Calculated properties

Calculations on BaZnAgSnGe in Imm2 with PET-OMAD-S (machine-learned potential) (remark: without LO-TO splitting) yield a top optical phonon of 179 cm-1.
Calculations on TiV2Ru in Immm with r²SCAN+rVV10 yield a density of states within about 0.2 eV of the Fermi level of 0.582 states/eV per atom and a mean Fermi velocity of 4.730 10⁵ m/s.
With PET-OMAD-S (machine-learned potential), we obtain for ordered Cu2Al0.5Ga0.5S3 in Cm (-1.2% biaxial strain in the (001) plane) an energy relative to the unstrained cell of 2.073 meV/atom and a mean in-plane stress, positive in tension of -1.604 GPa.
With PBEsol, we obtain for Ga7N2P2As3 in R3m (+1.5% biaxial strain in the (0001) plane, other dimensions held) a lowest optical phonon at the zone centre (negative if imaginary) of 37.42 cm⁻¹.
With r2SCAN, we obtain for rhombohedral BiAlO3 (+2.4% biaxial strain in the (11-20) plane) a lattice constant a of 5.457 Å, a lattice constant c of 13.68 Å, a density of 8.160 g/cm³, a mean distance to the nearest neighbour of 1.949 Å, a shortest distance from Al to its first shell of neighbours of 1.869 Å and a longest distance from Al to its first shell of neighbours of 2.055 Å. In experiments on unstrained BiAlO3 (R3c), a = 5.375, c = 13.391 Å (powder). In experiments on unstrained BiAlO3 (perovskite, R3c), the density is 8.201 g/cm³ (from unit-cell volume).
Calculations on AcF2I in P-3m1 (-2.4% uniaxial strain along [1-100]) with r²SCAN+D3(BJ) yield an energy relative to the unstrained cell of 4.040 meV/atom and a uniaxial stress, positive in tension of -2.276 GPa.
With PBEsol, we obtain for Ba2SrSO6 in Fm-3m a mean electron mass of 0.50 m_e.
Calculations on TiW3 in P4/mmm with MACE-MPA-0 (machine-learned potential) yield an energy of formation of -0.05 eV/atom.
Calculations on AuGe2 in C2/c with r2SCAN yield a density of states within about 0.2 eV of the Fermi level of 0.370 states/eV per atom.
With r²SCAN+D3(BJ)-ATM, we obtain for MgBeZn2Te4 in P3m1 (remark: without LO-TO splitting) a top optical phonon of 463 cm-1.
With r²SCAN+rVV10, we obtain for ScTiAu4Al2 in P4/mmm a volume of 16.8 Å³/atom.
Calculations on Ba2BeN2 in I4/mmm (-1.5% uniaxial strain along [100]) with mBEEF yield a calculated band gap of 1.35 eV.
Calculations on AgIn3Ga2S4Se4 in P-4 with PBEsol yield a shear modulus (Hill average) of 16.71 GPa, a Young's modulus (Hill average) of 43.11 GPa, a highest zone-centre vibration of the computed cell of 324.9 cm⁻¹, an energy of mixing from AgIn5S4Se4 and AgGa5S4Se4 in the P-42m structure of 0.843 meV/atom, a Poisson's ratio (Hill average) of 0.290 and a longitudinal speed of sound in a polycrystal of 3.376 km/s.
Calculations on BaZn2AgGe in I4mm with MS2 yield a density of states within about 0.2 eV of the Fermi level of 0.392 states/eV per atom.
With r2SCAN, we obtain for BaHfN2 in I-42d a mean electronic relative permittivity of 5.874, a long-wavelength refractive index (mean over directions) of 2.424 and a birefringence (extraordinary less ordinary index) of -0.103.
With HSE06, we obtain for Rb2NaInF6 in Fm-3m a calculated smallest direct gap of 7.705 eV.
Calculations on L-Mg2NF (at 10 GPa) with r2SCAN yield a volume of 10.0 Å³/atom. In the lab, Mg2NF (I41/amd) at ambient pressure shows a volume of 11.00 Å³/atom (diffraction).
With HISS, we obtain for HfCu2 in P6/mmm a volume of 15.1 Å³/atom.
Calculations on LaIr2B2N in I4/mmm (-0.8% uniaxial strain along [001]) with HSE06 (remark: without LO-TO splitting) yield a top optical phonon of 1120 cm-1.
With r2SCAN, we obtain for Ca2Ni3Sn in R-3m a resistivity from phonons at 300 K (in the basal plane) of 39.55 μΩ cm, a resistivity from phonons at 300 K (along c) of 17.67 μΩ cm, an electron-phonon coupling constant λ of 0.377 and an electrons' mean free path at 300 K of 5.240 nm.
With r2SCAN, we obtain for BeZnPb2P2As2 in P1 a volume of 23.6 Å³/atom.
With SCAN, we obtain for LiBiOSe in P4/nmm (remark: doubtful: it includes the strain energy of another functional's geometry) an energy of formation of -1.11 eV/atom.
Calculations on Hf2Zr3VN6 in P-62m with LDA yield an energy of formation of -1.98 eV/atom.
Calculations on ordered Sb2Se2Te0.5S0.5 in P2/m with LDA (VWN) (remark: doubtful: it includes the strain energy of another functional's geometry) yield an energy of mixing from Sb2Se2Te and Sb2Se2S in the R-3m structure of 20.16 meV/atom.